Computed values

[GGA-PBE] zinc-blende indium arsenide, biaxially strained by -1% in the (001) plane (remark: without LO-TO splitting): highest optical phonon frequency at Γ = 203 cm-1 [experiment: unstrained InAs (F-43m): highest zone-centre phonon 221.8 cm⁻¹ (polycrystal, 295 K, micro-Raman)]
[EAM (force field)] Zr2Ta3 [R-3m] (remark: without LO-TO splitting): highest optical phonon frequency at Γ = 207 cm-1
[MACE-MPA-0 (machine-learned potential)] Al2 Ba1 O6 Sn1 [P4/mmm] (remark: without LO-TO splitting): highest optical phonon frequency at Γ = 742 cm-1
[GGA-PBEsol] Sb2 Se1 Te2, freestanding sheet, +1.5% in-plane biaxial strain (remark: without LO-TO splitting): highest optical phonon frequency at Γ = 179 cm-1
[LDA] sinoite (disilicon dinitride oxide), under 16 GPa (remark: without LO-TO splitting): highest optical phonon frequency at Γ = 1060 cm-1
[GGA-PBEsol] Hg2 La1 [P6/mmm] (remark: without LO-TO splitting): highest optical phonon frequency at Γ = 121 cm-1
[CHGNet 0.3.0 (machine-learned potential)] Mn3Co2O5 [R-3m] (remark: without LO-TO splitting): highest optical phonon frequency at Γ = 358 cm-1
[PET-OMAD-S+D3(BJ) (machine-learned potential)] ordered Sr0.75Ca0.25Se [Cmmm], biaxially strained by -0.8% in the (001) plane (remark: without LO-TO splitting): highest optical phonon frequency at Γ = 207 cm-1
[MACE-MPA-0 (machine-learned potential)] B2 PdAl [Pm-3m], (110) plane strained biaxially by +1%, remaining dimensions unchanged (remark: without LO-TO splitting): highest optical phonon frequency at Γ = 201 cm-1
[PET-MAD-S 1.6 (machine-learned potential)] In7Sb [P-6m2] (remark: without LO-TO splitting): highest optical phonon frequency at Γ = 109 cm-1
[PET-MAD-S 1.6 (machine-learned potential)] Ti3VB4 [Pm] (remark: without LO-TO splitting): highest optical phonon frequency at Γ = 733 cm-1
[SevenNet-l3i5 (machine-learned potential)] Mo1 O6 Pb2 Ti1 [Fm-3m] (remark: without LO-TO splitting): highest optical phonon frequency at Γ = 717 cm-1
[SevenNet-l3i5 (machine-learned potential)] B2 YRh [Pm-3m], under 2 GPa (remark: without LO-TO splitting): highest optical phonon frequency at Γ = 131 cm-1
[GGA-PBEsol] Ga4As3Sb [Amm2], on the lattice of Ga4P3Sb (remark: without LO-TO splitting): highest optical phonon frequency at Γ = 288 cm-1
[GGA-PBE] CsCl-type ruthenium aluminide, under 6 GPa (remark: without LO-TO splitting): highest optical phonon frequency at Γ = 326 cm-1
[GGA-PBE] Ge1 O6 Ti2 [C2] (remark: without LO-TO splitting): highest optical phonon frequency at Γ = 927 cm-1
[PET-OMAD-S (machine-learned potential)] Li2 N1 P1 Pb1 [P4/mmm] (remark: without LO-TO splitting): highest optical phonon frequency at Γ = 574 cm-1
[GGA-PBEsol] Pb6Se5Te [P-6m2] (remark: without LO-TO splitting): highest optical phonon frequency at Γ = 148 cm-1
[MACE-MPA-0 (machine-learned potential)] Fe2 Ni2 Pt1 [Cm] (remark: without LO-TO splitting): highest optical phonon frequency at Γ = 231 cm-1
[LDA] CuAu-ordered InGaSb2 [P-4m2], +1% biaxial strain in the (001) plane (remark: without LO-TO splitting): highest optical phonon frequency at Γ = 199 cm-1
[PET-OMat-S (machine-learned potential)] ordered Ta0.5Nb0.5C [R-3m], under 3 GPa (remark: without LO-TO splitting): highest optical phonon frequency at Γ = 661 cm-1
[MACE-MPA-0 (machine-learned potential)] Ba2SrZrTi2O9 [Cmmm] (remark: without LO-TO splitting): highest optical phonon frequency at Γ = 780 cm-1
[Stillinger-Weber (force field)] ordered CdSe0.5Te0.5 [P-4m2] (remark: without LO-TO splitting): highest optical phonon frequency at Γ = 242 cm-1
[LCBOP (force field)] lonsdaleite (carbon) [P6_3/mmc], biaxially strained by +2% in the (0001) plane (remark: without LO-TO splitting): highest optical phonon frequency at Γ = 1280 cm-1 [experiment: unstrained C (diamond, Fd-3m): highest zone-centre phonon 1332 cm⁻¹ (single crystal, T2g, Raman)]
[SevenNet-l3i5 (machine-learned potential)] Al2 La1 O6 Y1 [I-42m] (remark: without LO-TO splitting): highest optical phonon frequency at Γ = 722 cm-1
[GGA-PBEsol] ordered Hf0.5Zr0.5 [P-6m2] (remark: without LO-TO splitting): highest optical phonon frequency at Γ = 135 cm-1
[optB88-vdW] cubic magnesium stannide, +3% [001]/[110] shear strain (remark: doubtful: differences from other cells or methods may come from unequal k-meshes, smearings or other settings; without LO-TO splitting): highest optical phonon frequency at Γ = 233 cm-1 [experiment: unstrained Mg2Sn (antifluorite, Fm-3m): highest zone-centre phonon 221 cm⁻¹ (ceramic, 300 K, Raman spectroscopy)]
[GGA-PBEsol] Nb1 P1 S4 [I-4], biaxially strained by -1% in the (001) plane (remark: without LO-TO splitting): highest optical phonon frequency at Γ = 435 cm-1
[GGA-PBEsol] rock-salt scandium nitride (remark: without LO-TO splitting): highest optical phonon frequency at Γ = 304 cm-1 [experiment: ScN (Fm-3m): highest zone-centre phonon 340.7 cm⁻¹ (film, spectroscopic ellipsometry)]
[MACE-MPA-0+D3(BJ) (machine-learned potential)] tetragonal SrTiO3 [I4/mcm], -1% biaxial strain in the (001) plane (remark: without LO-TO splitting): highest optical phonon frequency at Γ = 837 cm-1 [experiment: unstrained SrTiO3 (cubic perovskite, Pm-3m): highest zone-centre phonon 546.1 cm⁻¹ (single crystal, 300 K, FTIR reflectivity)]
[SevenNet-l3i5 (machine-learned potential)] Ti2TaVC4 [C2/m] (remark: without LO-TO splitting): highest optical phonon frequency at Γ = 733 cm-1
[PET-OMat-S (machine-learned potential)] ordered AlP0.5Sb0.5 [R-3m] (remark: without LO-TO splitting): highest optical phonon frequency at Γ = 321 cm-1